Computed values

## SrAg2GeS4 (Pmn21)
HSE06 results
calculated band gap: 2.48 eV
measured: SrAg2GeS4 (tetragonal): band gap = 1.73 eV

## Pd3Au8 (C2/m)
r2SCAN results
formation energy: -0.10 eV per atom

## Nb6Ta (I4/mmm)
GFN1-xTB (tight binding) results
volume: 18.8 Å³ per atom

## Ti6NiS2 (P-62m)
LDA results
density of states within about 0.2 eV of the Fermi level: 0.587 states/eV per atom

## B4CrMgMn2 (Pmmm)
RPA@r2SCAN results
formation energy: -0.32 eV per atom

## Mo5Zr (Cmmm)
HSE06 results
bulk modulus: 241 GPa

## CO2 (C2/c), at 1.5 GPa
LDA results
hole mass (harmonic mean over directions): 2.484 m_e

## CoGe2 (P42/mnm), +2% biaxial strain in the (001) plane
PET-OMat-S (machine-learned potential) results
volume: 17.4 Å³ per atom

## BiP2Sc3 (P63/mmc), ε = -4.5% along [0001], all other strain components zero
HSE06 results
remark: doubtful: the average over energy may be far from the value at the Fermi level itself, and can even change the other way
density of states within about 0.4 eV of the Fermi level: 0.264 states/eV per atom

## magnesium germanium arsenide (MgGeAs2) (I-42d), under biaxial strain of -1.2% in the (100) plane
r2SCAN results
hole mass (harmonic mean over directions): 0.199 m_e
energy relative to the unstrained cell: 2.014 meV/atom
mean in-plane stress, positive in tension: -1.066 GPa

## ScGeBiTe4, sheet
LDA results
remark: doubtful
ionization potential: 5.90 eV

## CoPd6 (C2/m)
PBEsol+DMFT results
largest lasting moment of a d shell in the paramagnet: 1.938 μB
largest instantaneous moment of a d shell: 2.029 μB

## Cu2S2Sr (I4/mmm)
PBEsol+D3 results
remark: without LO-TO splitting
highest zone-center phonon frequency: 318 cm⁻¹

## NdO6RuSr2 (Fm-3m)
PBEsol results
remark: doubtful
density of states within about 0.2 eV of the Fermi level: 0.884 states/eV per atom
spin polarisation near the Fermi level: 55.41 %
largest spin moment on one atom: 2.157 μB

## aluminum diboride (AlB2) (P6/mmm)
MACE-MPA-0 (machine-learned potential) results
remark: without LO-TO splitting
highest zone-center phonon frequency: 637 cm⁻¹
measured: highest zone-centre phonon = 980 cm⁻¹ (hexagonal AlB2-type, Raman scattering)

## Mg3N4PbSr (Cm)
PBEsol results
volume: 14.6 Å³ per atom